C54-TiSi2, vanadium substituting for Si, site fraction 1/24 | r²SCAN | ΔE_sub: 1.2 eV
ordered Si0.5Sn0.5 in Imm2, orthorhombic, neutral Sn vacancy defect (site 3 of 5), 30-atom host supercell, Sn-rich regime | revTPSS (remark: doubtful: it includes the strain energy of another functional's geometry) | formation energy: 1.8 eV
Nb2O2F3 in C2/c, monoclinic, N substituting for O, site fraction 1/8 | PBEsol | near-Fermi-level density of states (DOS, window half-width ≈ 0.4 eV): 0.341 states/eV per atom
Tl2Li5 in R-3m, rhombohedral, neutral Li vacancy defect (site 2 of 3), 28-atom host supercell, Li-rich regime | PBEsol | formation energy: 1.0 eV
ordered Hf0.4Zr0.6Se2 in P-1, triclinic, As substituting for Se (site 3 of 5), site fraction 1/20 | r²SCAN | calculated width of the largest electronic gap close to EF: 0.448 eV | calculated occupied-unoccupied gap: 0.000 eV
Nb2Mo in I4/mmm, (001) surface, 9.7 Å film | WC | calculated bandgap: 0.0 eV
MoP in P3m1, trigonal, Bi substituting for Mo, site fraction 1/18 | r²SCAN | lattice parameter a: 3.283 Å | lattice constant c: 3.200 Å | average distance from the impurity site to the 6 nearest atoms: 2.669 Å | ΔV_atom/V_atom: 3.550 %
(101) AgAu4Mn surface in P4/mmm, tetragonal, 12.5 Å slab | r2SCAN+rVV10 (remark: not the ground state) | calculated bandgap: 0.0 eV
hexagonal NbSi2 | r²SCAN | near-Fermi-level density of states (DOS, window half-width ≈ 0.2 eV): 0.352 states/eV per atom
PtRh2Fe in I-4m2, tetragonal | vdW-DF2 (remark: doubtful: it includes the strain energy of another functional's geometry) | formation energy from the elements: 0.0 eV per atom
AgS2 in Cc, monoclinic, As substituting for S (site 4 of 4), site fraction 1/24 | HSE06 | calculated width of the largest electronic gap close to EF: 1.726 eV | calculated occupied-unoccupied gap: 0.000 eV
ordered Zr0.25Ti0.75Pd3 in P-3m1, trigonal | r2SCAN+SOC | formation energy from the elements: -0.7 eV per atom
body-centered cubic W | r²SCAN | VRH Poisson's ratio: 0.286 | aggregate compressional wave velocity VP: 5.277 km s⁻¹ | transverse elastic wave velocity in the polycrystal: 2.890 km s⁻¹ | Debye temperature from elastic constants: 381.5 K; vs measured: Poisson's ratio = 0.28 (polycrystal, 295 K), longitudinal speed of sound = 5320 m/s (293 K), transverse speed of sound = 2.89 km/s (polycrystal, 295 K), Debye temperature = 388 K (calorimetric)
PtV7 in I4/mmm, tetragonal | PBEsol | stiffness matrix element C33: 368.1 GPa | stiffness matrix element C44: 73.86 GPa | VRH Poisson's ratio: 0.329 | aggregate compressional wave velocity VP: 6.186 km s⁻¹ | transverse elastic wave velocity in the polycrystal: 3.123 km s⁻¹ | Debye temperature from elastic constants: 442.6 K
Mg3RuRh2Sn3 in P-62m | HSE06 (remark: doubtful) | near-Fermi-level density of states (DOS, window half-width ≈ 0.2 eV): 0.316 states/eV per atom
Co2PdNi in P-6m2, (11-20) surface, 3.8 Å film | HISS (remark: doubtful: it includes the strain energy of another functional's geometry) | surface energy γ: 1.3 J m-2
(101) Li6S2Se surface in I4/mmm, tetragonal, 11.9 Å slab | r²SCAN | IP: 5.3 eV
(100) SnPb4Se5 surface in C2/m, monoclinic, 6.2 Å slab | r²SCAN | calculated minimum direct band gap: 0.714 eV
TiHfSSe3, vanadium substituting for Ti in a sheet, site fraction 1/6 | r2SCAN+D3(BJ)-ATM (remark: doubtful: it includes the strain energy of another functional's geometry) | ΔE_sub: 1.7 eV
Nb3Co in Pm-3n | BEEF-vdW | K0: 189 GPa
CuFe2ScZr2 in I4mm, tetragonal | r²SCAN | formation energy from the elements: 0.0 eV per atom
Pt4TiSe5Te5 in P3m1, trigonal, P substituting for Te (site 2 of 5), 6.67% P substitution | rVV10 | lattice parameter a: 3.930 Å | lattice constant c: 27.34 Å | average distance from the impurity site to the 3 nearest atoms: 2.420 Å | ΔV_atom/V_atom: -1.167 %
Sn3NbS8, neutral Nb-on-Sn antisite defect (site 1 of 2) in a sheet, periodic cell with 36 atoms | r²SCAN | near-Fermi-level density of states (DOS, window half-width ≈ 0.4 eV): 0.175 states/eV per atom
PbIn2HgCl4 in C2/m, monoclinic | r2SCAN+SOC | orientationally averaged effective hole mass (harmonic average): 0.798 m_e
MnTaTi, (110) thin film, ~11 Å thick, outermost Mn replaced by Hf | PBEsol | ⟨dNN⟩: 2.588 Å | vertical height h between the lowest and highest atoms: 9.620 Å | nearest-neighbor distance between a substituted site and the rest of the film: 2.723 Å
AgMg2F5 in Cmcm, orthorhombic | LDA | average volume per atom: 12 A^3/atom
MnZnCr4S8 in I-4m2 | r²SCAN | maximum local spin moment: 4.214 μB
Mo2TiWSe8 in Imm2, orthorhombic, neutral Mo-on-Se antisite defect (site 4 of 4), periodic cell with 24 atoms | HSE06 | near-Fermi-level density of states (DOS, window half-width ≈ 0.4 eV): 0.088 states/eV per atom
Bi3Ni4Hf4Sb in Fmm2, orthorhombic | rVV10 | formation energy from the elements: -0.4 eV per atom
V2Zr in P63/mmc, hexagonal | r²SCAN | lattice parameter a: 5.254 Å | lattice constant c: 8.237 Å; vs measured: a = 5.288, c = 8.666 Å (MgZn2 type (C14))
(100) TlAgI2 surface in I4/mcm, tetragonal, 4.1 Å slab | sX-LDA | calculated minimum direct band gap: 2.671 eV
BaCa2Au2 in Cmc21, neutral Au vacancy (7-fold site), 30-atom cell, from the pure elements | r²SCAN | formation energy: 1.7 eV